DFT results

Crystal & Symmetry & System & Theory & Atomic volume [Å³ per atom] & expt. \\
\hline
tetragonal Zn$_3$SnTe$_4$ & P4/mmm, No. 123 & - & r²SCAN & 25.7 & - \\
hexagonal AlTa$_3$C$_2$ & P6$_3$/mmc, No. 194 & +1% biaxial strain in the (0001) plane & PET-OMAD-S (machine-learned potential) & 13.2 & unstrained AlTa3C2 (P63/mmc): volume 13.32 Å³/atom (293 K, diffraction) \\
LaYAl2O6 & R32 & -0.5% uniaxial strain along [0001] & SevenNet-l3i5+D3(BJ) (machine-learned potential) & 10.6 & - \\
hexagonal ZrCl$_3$ & P6$_3$/mcm, No. 193 & - & PBE+D3(BJ) & 25.7 & ZrCl3 (C2/m): volume 40.84 Å³/atom (diffraction) \\
cubic BiRbK$_2$Cl$_6$ & Fm$\bar{3}$m, No. 225 & - & GGA-PBE & 39.0 & - \\
Pd2GeBi & Cm & - & PET-MAD-S 1.6 (machine-learned potential) & 19.5 & - \\
cubic Al$_4$ZnMgO$_8$ & F$\bar{4}$3m, No. 216 & -2% uniaxial strain along [001] & MACE-MPA-0 (machine-learned potential) & 9.7 & - \\
monoclinic ScYN$_2$ & C2/m, No. 12 & - & GGA-PBE & 13.2 & - \\